With DFT (r2SCAN), we obtain for MnAl (Pm-3m) (+0.8% (001) biaxial strain) (remark: doubtful) a volume of 13.9 Å³ per atom.
Calculations on PdCu2Li2 (R-3m) (on the lattice of PdCu2Zn2) with HSE03 yield a density of states within about 0.2 eV of the Fermi level of 0.211 states/eV per atom.
Calculations on ordered Cd2Se0.5S0.5Po (Ama2) with PET-MAD-S 1.6 (machine-learned potential) yield a transverse speed of sound in a polycrystal of 1.442 km/s and an elastic Debye temperature of 152.0 K.
Calculations on Co3Ga2Al (I4/mmm) (I4/mmm ordering, 67% unlike pairs) with SevenNet-0 (machine-learned potential) yield a bulk modulus of 187 GPa.
Calculations on Ba2Mg4CoPt (Pm) with DFT (r2SCAN) yield a density of states within about 0.4 eV of the Fermi level of 0.578 states/eV per atom, a spin polarisation near the Fermi level of -6.82 %, a largest spin moment on one atom of 1.811 μB and an energy relative to the Amm2 order with 67% unlike pairs of 5.049 meV/atom.
With DFT (LDA), we obtain for ordered Hg0.25Zn0.75S (P3m1) (+2% (0001) biaxial strain) (remark: doubtful) a mean electronic relative permittivity of 7.428 and a long-wavelength refractive index (mean over directions) of 2.725.
With hybrid DFT (HSE06), we obtain for RuCoNi2Si8 (R-3m) (uniaxial strain ε = -1% along [1-100]) a theoretical band gap of 0.00 eV.
Calculations on LuNi5 (P6/mmm) with DFT (LDA) yield a net moment of 0.00 μB per atom.
Calculations on CaCuO2 (P4/mmm) with DFT-PBEsol yield a density of states within about 0.2 eV of the Fermi level of 0.176 states/eV per atom and a mean Fermi velocity of 6.680 10⁵ m/s.
With DFT (LDA), we obtain for CoInAl2 (Cmcm) (remark: doubtful: it includes the strain energy of another functional's geometry) an energy of formation of -0.24 eV per atom.
With PET-OMat-S (machine-learned potential), we obtain for RhAl5 (P4/mmm) a shear modulus (Hill average) of 35.29 GPa, a Young's modulus (Hill average) of 94.01 GPa, an elastic constant C11 of 172.3 GPa, an elastic constant C12 of 54.86 GPa, an elastic constant C13 of 60.43 GPa and an elastic constant C33 of 144.5 GPa.
Calculations on C5H5NO3S (P21/c) (at 6 GPa) with r²SCAN+D3(BJ) yield a volume of 8.0 Å³ per atom. In the lab, C5H5NO3S (P21/c) at ambient pressure shows a volume of 10.26 Å³/atom (298 K, diffraction).
Calculations on Cs2SiF6 (Fm-3m) with DFT (r2SCAN) yield a theoretical smallest direct gap of 8.167 eV.
Calculations on AgBi2 (P-3m1) with hybrid DFT (HSE06) yield an energy of formation of 0.16 eV per atom.
Calculations on Nb3AsS6 (P2_1/m) with rev-vdW-DF2 yield a mean distance from the Nb site to its first shell of neighbours of 2.529 Å.
Calculations on wurtzite Si0.5Ge0.5 with DFT (LDA) yield a shear modulus (Hill average) of 62.16 GPa, a Young's modulus (Hill average) of 150.3 GPa, an elastic constant C11 of 179.4 GPa, an elastic constant C12 of 46.50 GPa and an elastic constant C13 of 29.32 GPa.
Calculations on Sr3RuO6 (C2/m) (uniaxial strain ε = -1.5% along [100]) with DFT (r2SCAN) yield a density of states within about 0.2 eV of the Fermi level of 0.434 states/eV per atom, a spin polarisation near the Fermi level of 100 %, a largest spin moment on one atom of 1.439 μB, an energy relative to the unstrained cell of 1.572 meV/atom and a uniaxial stress, positive in tension of -2.198 GPa.
With r²SCAN+SOC, we obtain for La2Ni2SnSiAs2 (P4mm) (-1% biaxial strain in the (001) plane) a density of states within about 0.2 eV of the Fermi level of 0.553 states/eV per atom.
With PET-OMat-S (machine-learned potential), we obtain for Sn10SSeTe8 (C2/m) a lowest optical phonon at the zone centre (negative if imaginary) of -83.24 cm⁻¹.
With HISS+SOC, we obtain for C10H10CuN2S8 (P-1) a theoretical band gap of 0.00 eV.
Calculations on Hf2SnS4Te2 (P3m1) (-1.6% (0001) biaxial strain) with r²SCAN-L yield a density of states within about 0.2 eV of the Fermi level of 0.238 states/eV per atom.
Calculations on PbSnTe2 (P21/m) with r²SCAN+rVV10 yield a theoretical smallest direct gap of 0.458 eV.
Calculations on NiAlPb (F-43m) with DFT-PBEsol (remark: without LO-TO splitting) yield a top optical phonon of 217 cm⁻¹.
Calculations on Pt2B (P4/mmm) with DFT-PBEsol yield an energy of formation of -0.11 eV per atom.